{"formula": "ZnTe", "sg": "P6_3/mmc, No. 194", "xc": "r2SCAN+SOC", "computed band-gap energy [eV]": 0.00, "observed": "ZnTe (F-43m): band gap 2.39 eV (2 K)"}
{"formula": "In4Ga2Se5S", "sg": "P3m1, No. 156", "case": "-2.4% [1-100] uniaxial strain", "xc": "TASK", "computed band-gap energy [eV]": 1.81}
{"formula": "rosiaite-type PbSb2O6", "xc": "HSE06@PBE", "computed band-gap energy [eV]": 3.06, "observed": "optical gap 3.54 eV (taking the edge as indirect, at an unstated temperature, by diffuse reflectance, on a powder)"}
{"formula": "HfZrGe2O8", "sg": "C2/m, No. 12", "xc": "HSEsol", "computed band-gap energy [eV]": 3.11}
{"formula": "Rb3CoH6", "sg": "Fm-3m, No. 225", "xc": "B1WC", "computed band-gap energy [eV]": 3.89}
{"formula": "B20 CoSi", "sg": "P2_13, No. 198", "case": "+2% [111] uniaxial strain", "xc": "DFT-LDA", "computed band-gap energy [eV]": 0.00}
{"formula": "wolframite-type ScTaO4", "sg": "P2/c", "xc": "HSE06 hybrid DFT", "computed band-gap energy [eV]": 5.75}
{"formula": "Ag2AuSn4", "sg": "R-3m", "case": "at 2.5 GPa", "xc": "HSE06 hybrid DFT", "computed band-gap energy [eV]": 0.00}
{"formula": "Ca4Ni4Si3Ge", "sg": "R3, No. 146", "case": "under biaxial strain of +1.5% in the (0001) plane", "xc": "HSE06 hybrid DFT", "computed band-gap energy [eV]": 0.00}
{"formula": "MgHg2Be2Te5", "sg": "R3m, No. 160", "xc": "MS-PBEl", "computed band-gap energy [eV]": 0.68}
{"formula": "Pd3PtCu4", "sg": "Im-3m", "xc": "HSE06 hybrid DFT", "computed band-gap energy [eV]": 0.00}
{"formula": "Cu3FeSe2S2", "sg": "Cmm2, No. 35", "xc": "HSE06 hybrid DFT", "computed band-gap energy [eV]": 0.00}
{"formula": "C6H6Se4", "sg": "P2_1, No. 4", "xc": "HSE06+D3", "computed band-gap energy [eV]": 1.70}
{"formula": "ZrTiV3Fe", "sg": "R3m, No. 160", "xc": "r2SCAN+rVV10", "computed band-gap energy [eV]": 0.00}
{"formula": "SnZnSSe", "sg": "P3m1", "xc": "DFT-LDA", "computed band-gap energy [eV]": 0.81}
{"formula": "KAuCdS2", "sg": "P2/c, No. 13", "xc": "r2SCANh", "computed band-gap energy [eV]": 2.93}
{"formula": "Hf4ZrN4", "sg": "I4/m, No. 87", "case": "under biaxial strain of -0.5% in the (001) plane", "xc": "HSE06 hybrid DFT", "computed band-gap energy [eV]": 0.00}
{"formula": "Ti2Nb2Cu3", "sg": "P3m1, No. 156", "xc": "HISS", "computed band-gap energy [eV]": 0.00}
{"formula": "Ba3CaLa2N4", "sg": "Pm, No. 6", "case": "at a pressure of 1.5 GPa", "xc": "DFT (PBEsol)", "computed band-gap energy [eV]": 0.00}
{"formula": "HfZr2TiTe8", "sg": "P2/m, No. 10", "case": "at a pressure of 4 GPa", "xc": "HSE06+D3(BJ)", "computed band-gap energy [eV]": 0.00}
{"formula": "In2Ga2Te3S", "sg": "Cm, No. 8", "xc": "HSE06 hybrid DFT", "remark": "doubtful: the cells may differ in a second way, such as a distortion that only some of them made, so their differences needn't come from the stated change", "computed band-gap energy [eV]": 0.47}
{"formula": "MgNi4Sb2", "sg": "R-3m, No. 166", "xc": "DFT (PBEsol)", "computed band-gap energy [eV]": 0.00}
{"formula": "CuCN", "sg": "P6mm", "case": "+1.2% biaxial strain in the (11-20) plane", "xc": "BLYP", "remark": "doubtful: it relaxed to a cell whose proportions differ from the given one's by over 8%", "computed band-gap energy [eV]": 2.04}
{"formula": "RbGeCl3", "sg": "R-3, No. 148", "xc": "r2SCAN+D3(BJ)", "computed band-gap energy [eV]": 4.63, "observed": "RbGeCl3 (P21/m): optical gap 3.9 eV (powder, UV-visible absorption edge)"}